1. Sr4GeSeI2 (P2/m), neutral I vacancy (site 2 of 2), 32-atom cell: r2SCAN+D3(BJ)-ATM computed widest gap near the Fermi level 0.208 eV, computed gap between filled and empty levels 0.208 eV
2. rhombohedral AgAsO3 (R-3, rhombohedral), Ag_As^{×} center, 30-atom supercell: r2SCAN+D3(BJ)-ATM computed widest gap near the Fermi level 0.704 eV, computed gap between filled and empty levels 0.704 eV
3. monoclinic barium strontium calcium telluride (BaSr2CaTe4) (P2/m, monoclinic), Sb_Te center (next to 1 Ba, 2 Ca and 3 Sr), substituted fraction x = 1/16: DD-r2SCANH (remark: doubtful) computed widest gap near the Fermi level 1.227 eV, computed gap between filled and empty levels 1.227 eV
4. triclinic Pb7Se2Te5 (P-1, triclinic), Sn_Pb center (site 1 of 4), substituted fraction x = 1/14: r2SCAN computed widest gap near the Fermi level 0.752 eV, computed gap between filled and empty levels 0.752 eV
5. monoclinic Cd2Mg2Se3Te (C2, monoclinic), Cu_Cd center, with 8.33% copper: HSE06 computed widest gap near the Fermi level 1.402 eV, net spin moment of the cell 1 μB, largest spin moment on one atom 0.374 μB
6. pyrochlore-type In2Si2O7, Bi_In center, substituted fraction x = 1/8: r2SCAN computed widest gap near the Fermi level 2.563 eV, computed gap between filled and empty levels 2.563 eV
7. monoclinic sodium calcium zinc oxide (Na2CaZn2O4) (C2/m, monoclinic): HSE06 computed widest gap near the Fermi level 3.405 eV, computed gap between filled and empty levels 3.405 eV
8. 15R-SiC, Cd_Si center (site 5 of 5), substituted fraction x = 1/35: PBEsol computed widest gap near the Fermi level 1.599 eV, computed gap between filled and empty levels 0.000 eV [expt.: undoped SiC (15R, R3m): band gap 3.02 eV]
9. orthorhombic SnAg2SiTe4 (Fmm2, orthorhombic), Ag_Sn^{×} center, 32-atom supercell: HSE06 computed widest gap near the Fermi level 0.976 eV, computed gap between filled and empty levels 0.000 eV
10. chalcopyrite AlAgS2, Na_Ag center, substituted fraction x = 1/10: DD-RSH-CAM computed widest gap near the Fermi level 3.855 eV, computed gap between filled and empty levels 3.855 eV [expt.: undoped AlAgS2 (I-42d): band gap 3.13 eV (single crystal, room-temperature gap)]
11. Sr2AlNbO6 (Fm-3m), Co substituting for Al, 1 in 4: DD-RSH-CAM computed widest gap near the Fermi level 5.925 eV, computed gap between filled and empty levels 5.925 eV
12. trigonal cadmium zinc selenide (Cd5ZnSe6) (P3m1, trigonal), Zn_Se^{×} center (site 5 of 6), 36-atom supercell: HSE06 (remark: doubtful: the moment doesn't fit the electron count, so bands are partly filled on this k-mesh) computed widest gap near the Fermi level 0.762 eV, computed gap between filled and empty levels 0.000 eV, net spin moment of the cell 1.5 μB, largest spin moment on one atom 0.188 μB
13. monoclinic NbAlO4, Cd_Nb center, substituted fraction x = 1/6: PBEsol computed widest gap near the Fermi level 2.995 eV, computed gap between filled and empty levels 0.069 eV
14. hexagonal Sn6GeO8 (P6_3mc, hexagonal), Va_O^{×} center (site 4 of 4), 30-atom supercell: LDA computed widest gap near the Fermi level 1.556 eV, computed gap between filled and empty levels 1.556 eV
15. monoclinic yttrium copper selenide (YCuSe2) (P2_1/c, monoclinic): mBJ computed widest gap near the Fermi level 1.387 eV, computed gap between filled and empty levels 1.387 eV
16. monoclinic ZrGeO4 (C2/c, monoclinic), Hf_Zr center, substituted fraction x = 1/4: PBEsol (remark: doubtful: it relaxed to a cell whose proportions differ from the given one's by over 8%) computed widest gap near the Fermi level 3.962 eV, computed gap between filled and empty levels 3.962 eV